Computed values

We ran CAM-B3LYP on CdRb2F2I2 (I4/mmm, no. 139) and found that its calculated direct gap E_g,dir is 6.479 eV.
We ran HSE06 on PbAl2ZrO6 (lead aluminum zirconium oxide) (P-3m1, no. 164) and found that its calculated direct gap E_g,dir is 2.368 eV.
Measurements on unstrained CuNbO3 (C2/m) find a smallest direct gap of 2.09 eV (powder, diffuse reflectance). We ran HSE06 on CuNbO3 (C2/m) (+2.4% biaxial strain in the (001) plane) and found that its calculated direct gap E_g,dir is 2.144 eV.
When FrPb2F5 (francium lead fluoride) (I4/mmm, no. 139) is calculated with PBEsol, the calculated direct gap E_g,dir is 3.542 eV.
When H4SnNI3 (R3, no. 146) (with the lattice vectors of H4SnNBr3) is calculated with HSE06, the calculated direct gap E_g,dir is 1.476 eV.
When InGa6P7 (R3m) (at 2 GPa) is calculated with HSE06, the calculated direct gap E_g,dir is 2.073 eV.
In the lab, BeTe (F-43m) shows a smallest direct gap of 4.1 eV (298 K). When wurtzite BeTe is calculated with MS2, the calculated direct gap E_g,dir is 3.207 eV.
When S (C222_1, no. 20) (-1.5% (001) biaxial strain) is calculated with DD-RSH-CAM, the calculated direct gap E_g,dir is 3.455 eV.
When HgMgGe2As3P (P1, no. 1) is calculated with r²SCAN, the calculated direct gap E_g,dir is 0.579 eV.
When PbHgZn2S4 (lead mercury zinc sulfide) (R3m, no. 160) is calculated with TASK, the calculated direct gap E_g,dir is 2.031 eV.
As measured, Cs2O (R-3m) has a smallest direct gap of 2.2 eV (powder, 4.2 K, optical absorption). When Cs2O (cesium oxide) (Fm-3m, no. 225) is calculated with PBE0, the calculated direct gap E_g,dir is 3.658 eV.
We ran RS-DDH on CaMg2S3 (calcium magnesium sulfide) (P-3m1, no. 164) and found that its calculated direct gap E_g,dir is 4.726 eV.
In the lab, unstrained GaSe (ε, P-6m2) shows a smallest direct gap of 2.03 eV (single crystal, optical absorption). When γ′-GaSe (-4.5% (0001) biaxial strain) is calculated with LDA, the calculated direct gap E_g,dir is 1.766 eV.
When Ba2HFCl2 (P-4m2, no. 115) is calculated with HSE12, the calculated direct gap E_g,dir is 5.449 eV, the arithmetic mean of the Voigt and Reuss shear moduli is 19.60 GPa, the Young's modulus E in the Hill approximation is 50.54 GPa, the second-order elastic constant C11 is 70.38 GPa, the second-order elastic constant C12 is 21.12 GPa and the second-order elastic constant C13 is 30.50 GPa.
We ran r²SCAN on SnSiS2Se2 (C2, no. 5) (with the lattice vectors of GeSiS2Se2) and found that its calculated direct gap E_g,dir is 2.126 eV.
In the lab, CaAl2S4 (Fddd) shows a band gap of 4.63 eV (single crystal, 300 K, optical energy gap). When CaAl2S4 (calcium aluminum sulfide) (R-3m, no. 166) is calculated with HSE06+D3, the calculated direct gap E_g,dir is 2.787 eV.
We ran LC-ωPBE on ordered Sc0.75Al0.25N (Pm-3m, no. 221) (under 6 GPa pressure) and found that its calculated direct gap E_g,dir is 6.276 eV.
We ran r²SCAN on CaCd2Zn2Te5 (calcium cadmium zinc telluride) (R3m, no. 160) and found that its calculated direct gap E_g,dir is 1.180 eV.
We ran HSE06 on SnZn3Se3Te (P3m1) and found that its calculated direct gap E_g,dir is 1.579 eV and its hole effective mass (harmonic mean over directions) is 0.318 m0.
When Mg2NH (R-3m, no. 166) is calculated with GW (G0W0 from HSE06), the calculated direct gap E_g,dir is 3.543 eV.
When 2H-CrS2 (P63/mmc) (+3.6% shear strain between [11-20] and [0001]) is calculated with HSE06+D3, the calculated direct gap E_g,dir is 1.422 eV, the total energy per atom referenced to zero strain is 0.249 meV/atom and the shear stress σ_s is 0.134 GPa.
We ran r²SCAN+SOC on Ba2GeSe4 (Ama2) (-1.6% biaxial strain in the (001) plane) and found that its calculated direct gap E_g,dir is 2.251 eV.
Experiment gives unstrained InCuS2 (I-42d) a band gap of 1.5 eV (optical absorption and thermoreflectance). We ran LC-ωPBE on CuAu-type InCuS2 (+1.5% (110) biaxial strain) and found that its calculated direct gap E_g,dir is 6.187 eV, its total energy per atom referenced to zero strain is 2.290 meV/atom and its direction-averaged in-plane stress σ_ip (positive for tension) is 1.170 GPa.
When NbVO5 (P4/nmm) is calculated with LDA+U, the calculated direct gap E_g,dir is 1.812 eV.